Calculated properties

Within optB88-vdW, As substituting for N in In2NSb (P-4m2) (1 in 8) is found to have a mean density of states in a window of roughly ±0.4 eV centred on E$_F$ of 0.392 states/eV per atom. Within LAK, Te on the Se site (site 3 of 4) in HfSn$_3$Se$_8$ (No. 10) (1 of 16 replaced) is found to have a mean density of states in a window of roughly ±0.4 eV centred on E$_F$ of 0.061 states/eV per atom. I on the Se site (site 5 of 7) in ordered AlSe$_{0.875}$S$_{0.125}$ (No. 6) (1 of 14 replaced) was studied in r2SCAN+D3(BJ), where its cell parameter a equals 6.460 Å, its cell length b equals 3.732 Å, its unit cell dimension c equals 16.59 Å, its average distance from the impurity site to the 3 nearest atoms equals 2.832 Å and its relative change in mean atomic volume equals 1.308 %. Within LDA, LiSrSb (No. 62) is found to have an atomic volume of 25.6 Å³/atom. When it is measured, the volume is 27.29 Å³/atom (diffraction). The (11$\bar{2}$0) surface of PbCdSSe (No. 156) (6.1 Å slab) was studied in rVV10, where its conduction band minimum below the vacuum level equals 3.96 eV. The (001) surface of ordered RuSbTe$_{0.5}$S$_{0.5}$ (No. 4) (12.0 Å slab) was studied in PET-OMat-S (machine-learned potential), where its surface formation energy equals 1.37 J/m2. The (10$\bar{1}$0) surface of K$_2$Pb$_2$Si$_2$O$_7$ (No. 147) (9.9 Å slab) was studied in PBE, where its conduction band minimum below the vacuum level equals 1.40 eV. The (100) surface of manganese monoarsenide (MnAs) (No. 62) (5.4 Å slab) was studied in PBEsol, where its net magnetic moment μ equals 1.42 μ_B/atom. The (110) surface of Sc$_2$InN$_3$ (No. 139) (4.6 Å slab) was studied in LDA (remark: doubtful: it includes the strain energy of another functional's geometry), where its surface formation energy equals 1.37 J/m2. Within PBE, the (10$\bar{1}$0) surface of Sc$_2$AlN$_3$ (No. 164) (10.8 Å slab) is found to have a conduction band minimum below the vacuum level of 2.99 eV. A thin film exposing the (110) face of ordered Ga$_{0.5}$Al$_{0.5}$N (t$_{film}$ ≈ 8 Å, surface ∥ parent {100}_cubic) was studied in PBEsol, where its calculated minimum direct band gap equals 1.749 eV. Within LDA, the (100) surface of MgSn (No. 59) (5.3 Å slab) is found to have a surface formation energy of 0.61 J/m2. Within RPBE, the (001) surface of FeSi-type cobalt monosilicide (4.4 Å slab) (remark: doubtful: it includes the strain energy of another functional's geometry) is found to have a surface formation energy of 1.64 J/m2. Al$_4$N$_3$F$_3$ (No. 5) was studied in PBE, where its average electron effective mass equals 0.34 m_e. The (11$\bar{2}$0) surface of Si$_2$CGe (No. 156) (3.5 Å slab) was studied in PBE+D3(BJ), where its conduction band minimum below the vacuum level equals 4.52 eV. The (001) surface of TaW$_2$ (No. 69) (6.7 Å slab) was studied in PBEsol, where its mean density of states in a window of roughly ±0.2 eV centred on E$_F$ equals 0.930 states/eV per atom. Within PBEsol, Ta$_3$Sn (No. 223) is found to have an atomic volume of 18.2 Å³/atom. Measurements on Ta3Sn (Pm-3n) find a volume of 18.36 Å³/atom (diffraction). W4Ta3Mo (Pm) was studied in EAM (force field), where its Hill-averaged shear modulus G$_H$ equals 114.7 GPa, its isotropic Young's modulus in the Voigt–Reuss–Hill (VRH) scheme equals 299.4 GPa, its Γ-point frequency of the computational cell's topmost phonon branch equals 303.5 1/cm, its WMo–WTa mixing energy (Ama2 endmembers as reference) equals -16.67 meV per atom, its Poisson's ratio (Voigt–Reuss–Hill average) equals 0.306 and its polycrystalline longitudinal elastic wave velocity v$_l$ equals 4.931 km/s. TlIn (No. 166) was studied in PBEsol (remark: doubtful), where its mean density of states in a window of roughly ±0.4 eV centred on E$_F$ equals 0.696 states/eV per atom. Within r2SCAN+rVV10, K$_6$MnO$_4$ (No. 186) is found to have a calculated largest eigenvalue gap in the neighborhood of the Fermi level of 0.289 eV and a calculated E$_{LUMO}$ − E$_{HOMO}$ of 0.144 eV. Within PET-OMat-S (machine-learned potential), a neutral vacant Na site (10-fold site) in Ag$_3$Na$_5$O$_4$ (No. 139) (relative to the pure elements, supercell of 24 atoms) is found to have a formation enthalpy of 1.88 eV. The (101) surface of indium metal (In) (No. 139) (8.1 Å slab) was studied in PBE (remark: doubtful), where its mean density of states in a window of roughly ±0.2 eV centred on E$_F$ equals 0.597 states/eV per atom. W$_9$Ge$_6$Si$_{10}$Sb$_2$ (No. 12) (far configuration) was studied in rev-vdW-DF2, where its mean density of states in a window of roughly ±0.4 eV centred on E$_F$ equals 0.255 states/eV per atom. Within LDA, PdSn$_4$ (No. 68) (remark: doubtful) is found to have a mean density of states in a window of roughly ±0.2 eV centred on E$_F$ of 0.331 states/eV per atom.